DFT results

[r2SCAN+rVV10] AgZr2N2I2 (No. 166): formation energy per atom = -1.15 eV atom⁻¹
[isotropic Eliashberg theory in PBEsol] TiSeS (P-3m1): isotropic Eliashberg T_c = 0.7 K
[HSE] NaLiPdP2 (Cmcm): computed band-gap energy = 0.22 eV
[r2SCAN+rVV10] anti-La2O3-type Mg3Sb2: density ρ = 4.05 g cm⁻³, signed distance to the hull of all other phases (positive above) = 7 meV per atom, atomization energy per atom = 2.69 eV atom⁻¹ [observed: density 4.088 g/cm³ (298 K)]
[r2SCAN+rVV10] BaAu2S8O28 (No. 2): pressure dependence of the mean index of refraction d⟨n⟩/dP = 70.29 10⁻³ per GPa, maximum Brillouin figure of merit n⁷p²/(ρv) = 626.3 10⁻⁹ m² s/kg
[r2SCAN+rVV10] Cr2SeS2 (No. 71): net magnetization = 0.00 Bohr magnetons per atom
[r²SCAN] sodium hydride (No. 194): atomic volume = 14.0 Å³ per atom [observed: NaH (Fm-3m): volume 14.53 Å³/atom (diffraction)]
[r2SCAN+rVV10] RbSbTe2 (No. 227): net magnetization = 0.00 Bohr magnetons per atom
[r²SCAN] CaCd(SeCN)4 (P-1): formation energy per atom = -0.08 eV atom⁻¹
[r2SCAN, of the electrons alone, at long wavelengths] RbSbB6O12 (R-3): double refraction = 0.159, RI = 1.533
[Boltzmann equation in PET-MAD (on a structure that the potential relaxed and DFT didn't)] Na2ReTcN4 (P-6m2), temperature: 300: Tr(κ_L)/3 at 300 K (BTE, ML interatomic potential) = 46.30 W m⁻¹ K⁻¹, MLIP-BTE lattice thermal conductivity κ_L in the best-conducting direction at 300 K = 66.00 W m⁻¹ K⁻¹, Boltzmann-transport lattice thermal conductivity κ_l along the poorest-conducting direction at 300 K from a machine-learned force field = 6.80 W m⁻¹ K⁻¹, κ_L,max/κ_L,min at 300 K (MLIP, BTE) = 9.74, average lattice thermal conductivity without isotope scattering at 300 K from the Boltzmann transport equation with a machine-learned interatomic potential = 47.10 W m⁻¹ K⁻¹, mean relative phonon linewidth at 300 K (BTE, machine-learning potential) = 0.7 %
[r²SCAN] KNaRhH5 (Cm): atomic volume = 13.3 Å³ per atom
[r²SCAN] MgRhSn (No. 216): net magnetization = 0.00 Bohr magnetons per atom
[r²SCAN] LaMgSbO (No. 129): density ρ = 5.46 g cm⁻³, signed distance to the hull of all other phases (positive above) = 152 meV per atom, atomization energy per atom = 4.86 eV atom⁻¹
[Boltzmann transport with scattering in proportion to the density of states (r2SCAN's bands fitted to HSE06's, with spin-orbit coupling)] YCuTe2 (No. 156), temperature: 600, bands: hse06, doping: 20: thermopower at 600 K for electron doping of 10²⁰ cm⁻³ in the DOS scattering model = -218 μV/K, S (p = 10²⁰ cm⁻³, T = 600 K, τ⁻¹ ∝ DOS) = 70 μV/K
[r2SCAN+rVV10] Zn3BeTe4 (No. 215): computed Kane energy E_P of the lowest direct interband transition = 5.09 eV, computed optical absorption edge minus bandgap = 0.10 eV
[HSE] alpha-lithium azide: atomic volume = 11.0 Å³ per atom
[GGA-PBEsol] AlB2-type ThAl2: phonon-limited resistivity along the most conductive direction at 300 K, including spin-orbit coupling = 20.03 micro-ohm cm, ratio of the largest to the smallest principal resistivity with spin-orbit coupling (SOC) = 1.34, ρ_ph(77 K) from Ziman's formula (SOC included) = 3.39 micro-ohm cm, phonon-limited temperature coefficient of resistivity α (300 K, SOC included) = 0.375 % per K, Drude momentum relaxation time at T = 300 K including spin–orbit interaction = 52.8 fs, PBEsol plasma energy including spin-orbit coupling = 2.06 eV
[r²SCAN] Pt2SiP (No. 31): formation energy per atom = -0.46 eV atom⁻¹
[r²SCAN] ThGaAl (No. 187): r2SCAN square-wire resistivity ρ (w = 8 nm, T = 300 K) = 87.7 micro-ohm cm
[r2SCAN+rVV10] KTlBi2S4 (No. 10): net magnetization = 0.00 Bohr magnetons per atom
[r²SCAN] Zr2Au (I4/mmm): formation energy per atom = -0.45 eV atom⁻¹
[r2SCAN+rVV10] BaZn4As2 (No. 65): net magnetization = 0.00 Bohr magnetons per atom
[r2SCAN with spin-orbit coupling] Ge2Te3I4 (No. 164): r²SCAN spin-splitting energy ΔE at the VBM = 0.000 meV, Rashba parameter at the VBM (r2SCAN) = 0.00 eV Å, r2SCAN spin splitting at the conduction band minimum = 0.000 meV, Rashba parameter at the conduction band minimum (r2SCAN) = 0.00 eV Å, valley splitting at the valence band maximum (r2SCAN) = 0.000 meV